Calculated properties

WRuAl in P3₁12, #151 (fixed WCuAl cell) was studied in mBEEF, where its calculated bandgap equals 0.00 eV.
Ba₂AgGa in R3m, #160 was studied in DFT-PBEsol, where its calculated bandgap equals 0.00 eV.
KCo2P2 in I4/mmm was studied in PBEsol+SOC, where its calculated bandgap equals 0.00 eV.
Within DFT (LDA), diiron silicide in P-3m1, #164 (-0.5% biaxial strain parallel to (0001)) is found to have a calculated bandgap of 0.00 eV.
YTaO4 in Cmc21 (on the lattice of LaTaO4) was studied in HSEsol, where its calculated bandgap equals 5.03 eV. When unstrained YTaO4 (phase not stated) is measured, the optical gap is 5.0 eV (luminescence excitation spectrum).
ZrSSe in R-3m, #166 was studied in DFT-r2SCAN, where its calculated bandgap equals 0.87 eV. In the lab, ZrSSe (alloy, P-3m1) shows a band gap of 1.32 eV (optical absorption).
Within DD-r²SCANH, H₂GaBr₅ in P1, #1 is found to have a calculated bandgap of 6.31 eV.
Within DFT-HSE06, Ta₂Mn₂IrRh₃ in Fmmm, #69 (remark: doubtful: it relaxed to a cell whose proportions differ from the given one's by over 8%) is found to have a calculated bandgap of 0.00 eV.